Calculated properties

Task: estimate the PBE+D4 result for a 2D slab of indium monosulfide.
Answer: lowest optical phonon at the zone centre (negative if imaginary) 43.78 cm⁻¹

Task: estimate the PBE result for Mo1 N6 Nb5 (Cmmm, No. 65).
Answer: density 8.391 g/cm³, mean distance to the nearest neighbour 2.178 Å, lattice constant a 4.403 Å, lattice constant b 13.19 Å, lattice constant c 4.391 Å and mean distance from the Mo site to its 6 nearest neighbours 2.202 Å

Task: estimate the revPBE result for TiIrO3 (R3c) (at 5 GPa).
Answer: calculated band gap 0.0 eV

Q: What does PBEsol give for Al3 As4 In1 (Amm2, No. 38)?
A: The longest distance from Al to its first shell of neighbours is 2.501 Å.

Q: What does WC give for B2 TaRu (Pm-3m, No. 221) (remark: doubtful)?
A: The mean Fermi velocity is 3.155 10⁵ m/s.

Q: What does r2SCAN give for yttrium hexaboride (Pm-3m, No. 221) (on the lattice of LaB6) (remark: without LO-TO splitting)?
A: The top optical phonon is 1263 cm-1.

Q: What does PBE0 give for potassium phosphide (P63/mmc, No. 194) (+1.8% shear strain between [1-100] and [0001])?
A: The calculated band gap is 1.5 eV.

Q: What does PBE give for defect chalcopyrite CdGa2S4 (I-4)?
A: The calculated band gap is 2.1 eV.
When CdGa2S4 (I-4) is measured, the band gap is 3.44 eV.

Q: What does PBE+D3(BJ) give for GeF2 (Pnma)?
A: The mean electron mass is 1.02 m_e.

Task: estimate the PBEsol result for Fe1 Mn2 Ni12 Pt1 (Pmmm, No. 47) (+1% biaxial strain in the (010) plane).
Answer: net moment 1.0 μB/atom

Task: estimate the GW (G₀W₀@PBE) result for α-cesium chloride (+1% biaxial strain in the (001) plane).
Answer: calculated band gap 7.4 eV
In the lab, unstrained CsCl (Pm-3m) shows a band gap of 8.2 eV.

Q: What does PBEsol give for lanthanum cobaltite (Imma, No. 74) (-4.5% biaxial strain in the (010) plane, other dimensions held)?
A: The net moment is 0.1 μB/atom.
As measured, LaCoO3 (phase not stated) has a saturation moment per atom of 0.12 μB (10 K, tensile-strained epitaxial film on LSAT(110), magnetization curve).